- Cu2Ga2Se3S (C2, no. 5), at 4 gigapascals: HSE lattice constant a 12.06 Å, lattice constant b 5.493 Å, lattice constant c 5.467 Å, density 5.492 g/cm³, mean distance to the nearest neighbour 2.313 Å, shortest distance from S to its first shell of neighbours 2.259 Å
- Mg4Hg2Te3S3 (P1, no. 1): r²SCAN lattice constant a 7.485 Å, lattice constant b 7.492 Å, lattice constant c 7.508 Å, density 4.718 g/cm³, mean distance to the nearest neighbour 2.555 Å
- SnGe3SSe3 (R3m, no. 160): GGA-PBEsol lattice constant a 3.943 Å, lattice constant c 39.60 Å, density 5.659 g/cm³, mean distance to the nearest neighbour 2.709 Å
- Ag2CdSiSSe3 (Cm, no. 8), +2% isotropic strain within the (001) plane: HSE lattice constant a 8.268 Å, lattice constant b 8.377 Å, lattice constant c 7.137 Å, density 5.121 g/cm³, mean distance to the nearest neighbour 2.365 Å, shortest distance from Ag to its first shell of neighbours 2.548 Å
- Al4AsS3 (I4/mmm), +1.2% uniaxial strain along [001]: r²SCAN lattice constant a 5.161 Å, lattice constant c 10.46 Å, density 3.326 g/cm³, mean distance to the nearest neighbour 2.580 Å, shortest distance from S to its first shell of neighbours 2.580 Å, longest distance from S to its first shell of neighbours 2.625 Å
- CrB-type scandium monosilicide: r²SCAN lattice constant a 3.992 Å, lattice constant b 9.891 Å, lattice constant c 3.664 Å, density 3.353 g/cm³, mean distance to the nearest neighbour 2.600 Å, mean distance from Si to its 2 nearest neighbours 2.431 Å [experiment: a = 3.988, b = 9.882, c = 3.659 Å (powder, experimental cell quoted from ICSD 42946, on the paper's own axes), density = 3.363 g/cm³ (X-ray)]
- Ag4Sn2Se3STe2 (P1, no. 1): GGA-PBEsol lattice constant a 7.149 Å, lattice constant b 7.319 Å, lattice constant c 7.344 Å, density 5.889 g/cm³, mean distance to the nearest neighbour 2.543 Å
- InGaBAlP4 (Pm, no. 6): HSE lattice constant a 6.559 Å, lattice constant b 3.758 Å, lattice constant c 6.644 Å, density 3.737 g/cm³, mean distance to the nearest neighbour 2.202 Å, β of the conventional cell 110.1 °
- Ni6BiSb (Cmmm, no. 65): r²SCAN lattice constant a 5.326 Å, lattice constant b 7.303 Å, lattice constant c 5.369 Å, density 10.86 g/cm³, mean distance to the nearest neighbour 2.609 Å
- Cu4ZrS4 (I-42m), +0.8% biaxial strain in the (110) plane: r²SCAN lattice constant a 5.551 Å, lattice constant c 10.83 Å, density 4.716 g/cm³, mean distance to the nearest neighbour 2.333 Å, shortest distance from Zr to its first shell of neighbours 2.405 Å, longest distance from Zr to its first shell of neighbours 2.413 Å
- B20 PtAl (P213, no. 198), -1.6% isotropic strain within the (111) plane: r²SCAN lattice constant a 4.853 Å, density 12.92 g/cm³, mean distance to the nearest neighbour 2.577 Å, shortest distance from Al to its first shell of neighbours 2.574 Å, longest distance from Al to its first shell of neighbours 2.660 Å, strain normal to the (111) plane 1.593 % [experiment: unstrained PtAl (P213): density = 12.8 g/cm³ (X-ray); unstrained PtAl (cubic chiral B20 (FeSi type), P213): a = 4.864 Å (300 K, powder XRD)]
- ordered Mg0.2Cd0.8O (I-4, no. 82), uniaxial strain ∥ [001]: -0.75%: HSE lattice constant a 7.863 Å, lattice constant c 4.942 Å, density 6.021 g/cm³, mean distance to the nearest neighbour 2.084 Å, shortest distance from Cd to its first shell of neighbours 2.190 Å, longest distance from Cd to its first shell of neighbours 2.202 Å
- Be2ZnCdSe4 (I-4, no. 82): HSE lattice constant a 5.583 Å, lattice constant c 10.78 Å, density 5.057 g/cm³, mean distance to the nearest neighbour 2.322 Å
- ordered Ge0.25Si0.75 (P3m1, no. 156), at 8 gigapascals: r²SCAN lattice constant a 3.769 Å, lattice constant c 6.240 Å, density 3.394 g/cm³, mean distance to the nearest neighbour 2.311 Å, shortest distance from Ge to its first shell of neighbours 2.325 Å, longest distance from Ge to its first shell of neighbours 2.351 Å
- TiSi2C3 (P3m1, no. 156), at 5 gigapascals: r²SCAN lattice constant a 3.128 Å, lattice constant c 15.55 Å, density 3.532 g/cm³, mean distance to the nearest neighbour 1.902 Å, shortest distance from Si to its first shell of neighbours 1.845 Å, longest distance from Si to its first shell of neighbours 1.905 Å
- SrTaP2O8 (C2/m), +2% biaxial strain in the (001) plane: GGA-PBEsol lattice constant a 8.406 Å, lattice constant b 5.429 Å, lattice constant c 7.232 Å, density 4.617 g/cm³, mean distance to the nearest neighbour 1.661 Å, shortest distance from P to its first shell of neighbours 1.507 Å